Calculated properties

r²SCAN+D3(BJ) gives ordered TiTe$_{1.25}$S$_{0.75}$ [Cm] (at the lattice parameters of Hf$_4$Te$_5$S$_3$) (remark: doubtful: the average over energy may be far from the value at the Fermi level itself, and can even change the other way) a near-Fermi-level density of states (DOS, window half-width ≈ 0.4 eV) of 0.412 states/eV per atom. rev-vdW-DF2 predicts that Zr$_2$Hf$_2$S$_5$Te$_3$ [Pm] (uniaxial [001] strain of -3.6%) has a near-Fermi-level density of states (DOS, window half-width ≈ 0.4 eV) of 0.201 states/eV per atom, a strain energy of 11.16 meV atom⁻¹ and an axial stress under uniaxial loading (tensile positive) of -3.784 GPa. PBEsol gives Pb6Zn2TeSSe6 [I4mm] a near-Fermi-level density of states (DOS, window half-width ≈ 0.4 eV) of 0.101 states/eV per atom. PBEsol predicts that HfCrCN [Fdd2] (remark: doubtful: it relaxed to a cell whose proportions differ from the given one's by over 8%) has a near-Fermi-level density of states (DOS, window half-width ≈ 0.4 eV) of 0.474 states/eV per atom, a spin polarization near the Fermi level of 44.77 %, a maximum spin magnetic moment on a single atom of 2.030 Bohr magnetons and a configurational energy (I$\bar{4}$m2 ordering taken as zero) of -4.180 meV atom⁻¹. PBEsol predicts that manganese silicon telluride [P$\bar{3}$1c] (P = 6 GPa) (remark: not the ground state) has a near-Fermi-level density of states (DOS, window half-width ≈ 0.4 eV) of 0.640 states/eV per atom, a spin polarization near the Fermi level of -17.09 % and a maximum spin magnetic moment on a single atom of 3.117 Bohr magnetons. In experiments on Mn3Si2Te6 (P-31c) at ambient pressure, the ordered moment is 4.2 μB (single crystal, for Mn, 4 K, single-crystal neutron diffraction). AM05 gives Al$_5$Fe$_6$Mn [Cmmm] a near-Fermi-level density of states (DOS, window half-width ≈ 0.4 eV) of 1.226 states/eV per atom, a spin polarization near the Fermi level of -14.46 % and a maximum spin magnetic moment on a single atom of 1.765 Bohr magnetons. PBEsol gives TiZrHf$_6$N$_2$ [I4/mmm] a near-Fermi-level density of states (DOS, window half-width ≈ 0.4 eV) of 0.870 states/eV per atom. PBEsol predicts that Sn$_8$GePb$_7$ [P$\bar{4}$] (-1.6% (110) biaxial strain) has a near-Fermi-level density of states (DOS, window half-width ≈ 0.4 eV) of 0.200 states/eV per atom and a mean biaxial stress (tension positive) of -0.976 GPa. PBEsol predicts that La3VSb5 [P63/mcm] (remark: doubtful) has a near-Fermi-level density of states (DOS, window half-width ≈ 0.4 eV) of 0.612 states/eV per atom. PBEsol gives silver aluminium diselenide [Cm] (remark: doubtful: it relaxed to a cell whose proportions differ from the given one's by over 8%) a near-Fermi-level density of states (DOS, window half-width ≈ 0.4 eV) of 0.148 states/eV per atom and a configurational energy (I$\bar{4}$2d ordering taken as zero) of 152.3 meV atom⁻¹. rev-vdW-DF2 gives ordered Ta$_{0.25}$Nb$_{0.75}$N [P2$_1$/m] (P = 3 GPa) a near-Fermi-level density of states (DOS, window half-width ≈ 0.4 eV) of 0.390 states/eV per atom. OFR2 predicts that ZrTaBSn [P3m1] has a near-Fermi-level density of states (DOS, window half-width ≈ 0.4 eV) of 0.407 states/eV per atom. HISS predicts that BiPd$_4$InSb$_2$ [Cc] has a near-Fermi-level density of states (DOS, window half-width ≈ 0.4 eV) of 0.321 states/eV per atom. HSE06 predicts that Pd$_8$Cr [I4/mmm] (antiferromagnetic order between adjacent (110) planes) has a near-Fermi-level density of states (DOS, window half-width ≈ 0.4 eV) of 0.673 states/eV per atom and a maximum spin magnetic moment on a single atom of 3.476 Bohr magnetons. WC gives Mn$_3$Si$_4$ [I4/mmm] (ferromagnetic order) a near-Fermi-level density of states (DOS, window half-width ≈ 0.4 eV) of 0.629 states/eV per atom. optB88-vdW gives ZnIr$_2$Fe [P4/mmm] a near-Fermi-level density of states (DOS, window half-width ≈ 0.4 eV) of 0.873 states/eV per atom and a maximum spin magnetic moment on a single atom of 2.265 Bohr magnetons. WC gives Mo$_5$W$_2$Ta [P4$_2$/mmc] a near-Fermi-level density of states (DOS, window half-width ≈ 0.4 eV) of 0.506 states/eV per atom. PBEsol predicts that Bi$_2$AgPd$_9$ [P4/mmm] (P = 8 GPa) has a near-Fermi-level density of states (DOS, window half-width ≈ 0.4 eV) of 0.615 states/eV per atom. rVV10 predicts that SnVW$_2$S$_8$ [Imm2] (-2.25% (010) biaxial strain) has a near-Fermi-level density of states (DOS, window half-width ≈ 0.4 eV) of 0.267 states/eV per atom, a spin polarization near the Fermi level of 26.48 %, a maximum spin magnetic moment on a single atom of 1.067 Bohr magnetons, a strain energy of 13.28 meV atom⁻¹ and a mean biaxial stress (tension positive) of -4.890 GPa. BEEF-vdW gives MgVGaO4 [Imma] a near-Fermi-level density of states (DOS, window half-width ≈ 0.4 eV) of 0.346 states/eV per atom, a spin polarization near the Fermi level of 98.48 % and a maximum spin magnetic moment on a single atom of 1.811 Bohr magnetons. WC predicts that manganic fluoride [Pm$\bar{3}$m] (treated as non-magnetic) has a near-Fermi-level density of states (DOS, window half-width ≈ 0.4 eV) of 1.368 states/eV per atom. PBEsol predicts that Al$_2$Pt$_4$MnV [P4mm] (strained +2.25% in shear between [100] and [001]) has a near-Fermi-level density of states (DOS, window half-width ≈ 0.4 eV) of 0.684 states/eV per atom, a maximum spin magnetic moment on a single atom of 3.594 Bohr magnetons, a strain energy of 2.029 meV atom⁻¹ and a shear stress σ$_s$ of 2.045 GPa. SCAN gives MoNi$_2$ [P6$_3$/mmc] (remark: doubtful: the average over energy may be far from the value at the Fermi level itself, and can even change the other way) a near-Fermi-level density of states (DOS, window half-width ≈ 0.4 eV) of 1.308 states/eV per atom. PBEsol gives Zn$_3$AuPdNi [I4/mmm] (-0.75% (110) biaxial strain) a near-Fermi-level density of states (DOS, window half-width ≈ 0.4 eV) of 0.321 states/eV per atom, a strain energy of 0.700 meV atom⁻¹ and a mean biaxial stress (tension positive) of -1.248 GPa. PBEsol predicts that ordered Sn$_{1.25}$Si$_{0.75}$Pb [P3m1] (+3% (11$\bar{2}$0) biaxial strain) has a near-Fermi-level density of states (DOS, window half-width ≈ 0.4 eV) of 0.300 states/eV per atom, a strain energy of 14.12 meV atom⁻¹ and a mean biaxial stress (tension positive) of 2.216 GPa. PBEsol gives Ru$_7$Ge$_4$ [Imm2] a near-Fermi-level density of states (DOS, window half-width ≈ 0.4 eV) of 0.871 states/eV per atom. r²SCAN gives V2Ni5Pd5 [Pmmm] (on the lattice of Nb2Ni5Pd5) (remark: doubtful) a near-Fermi-level density of states (DOS, window half-width ≈ 0.4 eV) of 1.070 states/eV per atom, a spin polarization near the Fermi level of 43.63 % and a maximum spin magnetic moment on a single atom of 1.674 Bohr magnetons. PBEsol gives NiPtZr$_2$Si$_4$ [Cmc2$_1$] a near-Fermi-level density of states (DOS, window half-width ≈ 0.4 eV) of 0.483 states/eV per atom. SCAN predicts that W$_3$NbSe$_5$Te$_3$ [P3m1] has a near-Fermi-level density of states (DOS, window half-width ≈ 0.4 eV) of 0.251 states/eV per atom. PBEsol predicts that AlIn$_2$Sb$_3$ [Fmmm] (remark: doubtful: the cells may differ in a second way, such as a distortion that only some of them made, so their differences needn't come from the stated change) has a near-Fermi-level density of states (DOS, window half-width ≈ 0.4 eV) of 0.551 states/eV per atom. r²SCAN gives ZrSc$_2$Sr$_3$O$_9$ [P$\bar{3}$m1] a near-Fermi-level density of states (DOS, window half-width ≈ 0.4 eV) of 0.720 states/eV per atom. LDA (VWN) gives Ga$_3$Pu [Pm$\bar{3}$m] a near-Fermi-level density of states (DOS, window half-width ≈ 0.4 eV) of 1.110 states/eV per atom and a maximum spin magnetic moment on a single atom of 4.864 Bohr magnetons.